DFT results

| formula | symmetry | system | measured | functional | remark | result |
|---|---|---|---|---|---|---|
| SnZnLi2S4 | P-42c, tetragonal | - | - | MACE-MPA-0 (machine-learned potential) | - | bulk modulus B0 39 GPa |
| hexalithium uranate | R-3m, rhombohedral | under biaxial strain of +1% in the (0001) plane | unstrained Li6UO6 (R-3m): volume = 11.35 Å³/atom (diffraction) | PBEsol | - | V/N 12 Å³/atom |
| Ga6MoNb | P4/mmm, tetragonal | - | - | r2SCAN | - | calculated energy band gap 0.0 eV |
| Ti3SrBa2O9 | Amm2, orthorhombic | under biaxial strain of -4.5% in the (010) plane | - | PBEsol | - | me* 0.73 mₑ |
| Ga3Zn4CuY2 | P-4m2, tetragonal | under biaxial strain of -1% in the (100) plane | - | HSE06 | - | E(ε) − E(0) 2.093 meV/atom; mean biaxial stress (tension positive) -1.827 GPa |
| ScYCs2S4 | P-3m1, trigonal | - | - | PBEsol | - | me* 0.53 mₑ |
| Sn2HfSSe5 | P3m1, trigonal | [1-100] axis strained uniaxially by +1.5% | - | rev-vdW-DF2 | - | E(ε) − E(0) 1.702 meV/atom; uniaxial stress σ (positive in tension) 1.454 GPa |
| CoCuV6 | Pm-3, cubic | - | - | r2SCAN | - | ρ_calc 7.076 g/cm3; mean nearest-neighbour distance 2.369 angstrom; unit-cell edge length a 4.649 angstrom; ⟨d⟩ from the Cu site to its 12 NNs 2.606 angstrom |
| TiCoNiAl | P42/mmc | - | - | optB86b-vdW | doubtful: it includes the strain energy of another functional's geometry | ΔE relative to the F-43m configuration 84.10 meV/atom |
| GaRh3Ge2 | P6/mmm, hexagonal | - | - | MACE-MPA-0 (machine-learned potential) | - | elastic constant C44 55.07 GPa; Poisson's ratio (Hill) 0.307; aggregate compressional wave velocity VP 5.328 km s⁻¹; shear sound speed (polycrystalline) 2.814 km s⁻¹; elastic Debye temperature θD 365.4 K |
| TlCsSe | P4/nmm, tetragonal | - | - | rMS-RPBEl | - | formation energy from the elements -0.7 eV atom⁻¹ |
| C4Cl3CoO4Ge | R3, rhombohedral | P = 1.5 GPa | - | HSE06+D3(BJ) | doubtful | directionally averaged hole effective mass (harmonic mean) 6.897 mₑ |
| Ru4Si3Ge3 | C222, orthorhombic | - | - | r2SCAN | - | unit-cell edge length a 7.988 angstrom; cell length b 8.020 angstrom; c lattice constant 9.072 angstrom; ρ_calc 8.074 g/cm3; mean nearest-neighbour distance 2.372 angstrom |
| monoclinic BaBiO3 | C2/m | - | - | SevenNet-l3i5 (machine-learned potential) | - | formation energy from the elements -1.8 eV atom⁻¹ |
| Pd6Cu2B | Fm-3m | on the lattice of Pd6Ag2B | - | HSE06 | - | density of electronic states g(E) within roughly 0.2 eV on either side of the Fermi level 0.251 states/eV per atom |
| Ti4TaGe5 | P4/mmm | - | - | LDA | - | formation energy from the elements -0.4 eV atom⁻¹ |